Crystal  Space group  Theory  Remark  Result  measured
Y6CoI10  P-1  r2SCAN+rVV10  -  energy above hull 1 meV/atom; cohesive energy 4.06 eV/atom; density 5.03 g/cm³; formation energy with spin-orbit coupling -1.366 eV/atom  -
GaUI6  C2/m  r2SCAN+rVV10  -  electron mass within layers 1.4 m_e; electron density of states mass 3.4 m_e; effective density of conduction states at 300 K 1.5e+20 per cm³; distance to the next conduction band of its spin 0.16 eV; hole mass 2.3 m_e; hole mass within layers 1.7 m_e  -
Cs2Sn2Se3  P-1  r2SCAN+rVV10  -  energy above hull 66 meV/atom; cohesive energy 3.27 eV/atom; density 4.61 g/cm³; formation energy with spin-orbit coupling -0.898 eV/atom  -
Rb4ZrS4  P42/nmc  r2SCAN+rVV10  -  mean Bader charge (Rb) 0.81 e; mean Bader charge (Zr) 2.03 e; mean Bader charge (S) -1.32 e  -
HoAgSe2  I4_1md  r2SCAN shifted to the HSE06 gap  4f levels left out  calculated onset above band gap 1.19 eV; onset of direct absorption at 10 per μm 3.16 eV; direct absorption at 589 nm 0.00 per μm; efficiency of an ideal solar cell 0.5 μm thick by direct absorption 4.6 %  -
TiCrMnAl  F-43m  r²SCAN  -  volume 14 Å³/atom  -
Nb4Ga2N  Pbam  r²SCAN  -  mean Bader charge (Nb) 0.78 e; mean Bader charge (Ga) -0.69 e; mean Bader charge (N) -1.76 e  -
CsBeScSe3  Cmcm  HSE  -  calculated band gap 2.5 eV  -
NaCo(CO3)(SO4)  P1  r2SCAN+U  -  energy of formation -1.5 eV/atom  -
β-tantalum  P-42_1m  r²SCAN  -  bulk modulus 205 GPa  Ta (Im-3m): bulk modulus 200 GPa
RaCa6O(PO4)4  R-3m  HSE  -  calculated band gap 6.0 eV  -
Ho3Os  Pnma  r²SCAN  -  mean Bader basin volume (Ho) 22.2 Å³; mean Bader basin volume (Os) 36.5 Å³  -
RbTlCu2Br4  I222  r2SCAN shifted to the HSE06 gap + SOC  -  onset of direct absorption at 1 per μm 3.69 eV; calculated onset above band gap 0.31 eV; onset of direct absorption at 10 per μm 3.94 eV; direct absorption at 589 nm 0.00 per μm; efficiency of an ideal solar cell 0.5 μm thick by direct absorption 0.9 %  -
Bi2ZnFeO6  R3  HSE  -  calculated band gap 1.0 eV  -
Tl2HgSnI4  C2/m  r2SCAN+rVV10  -  calculated band gap 1.5 eV  -
Ba2Ca3Rh2  C2/m  r²SCAN  metallic, and in good metals electrons carry most of the heat  bulk over shear modulus 1.98; longitudinal sound speed 2.98 km/s; transverse sound speed 1.64 km/s; mean sound speed 1.82 km/s; Debye temperature 170 K; minimum lattice thermal conductivity 0.34 W/(m K)  -